DFT-LDA predicts that rock-salt SnSe (Fm-3m) has an atomic volume of 25.7 Å^3/atom. As measured, it has a volume of 27.27 Å³/atom (diffraction).